First-principles data

We ran PET-OMat-S+D3(BJ) (machine-learned potential) on Cd2HgS3 [Cmc21] and found that its heat of formation is -0.52 eV atom⁻¹. When Hg2PBr [R3m] is calculated with PBE+D3(BJ), the heat of formation is -0.11 eV atom⁻¹. When MgAg2 [C2/m] is calculated with LDA (remark: doubtful: it includes the strain energy of another functional's geometry), the heat of formation is -0.12 eV atom⁻¹. When zircon-type calcium chromate(VI) is calculated with GGA-PBE, the heat of formation is -2.41 eV atom⁻¹. Experimentally, it has a formation enthalpy of -1379 kJ/mol, or -2.382 eV/atom (298.15 K). We ran MACE-MPA-0 (machine-learned potential) on K₃NaTeSeO₈ [P3m1] and found that its heat of formation is -1.54 eV atom⁻¹. We ran GGA-PBE on Ru₂GeSi [P2₁] and found that its heat of formation is -0.43 eV atom⁻¹. We ran MACE-MPA-0 (machine-learned potential) on Ru2NiAl3 [Cmmm] and found that its heat of formation is -0.72 eV atom⁻¹. When Pt2Si [P-62m] is calculated with BLYP (remark: doubtful: it includes the strain energy of another functional's geometry), the heat of formation is -0.43 eV atom⁻¹. In the lab, Pt2Si (I4/mmm) shows a formation enthalpy of -0.64 eV/atom (298.15 K, calorimetry).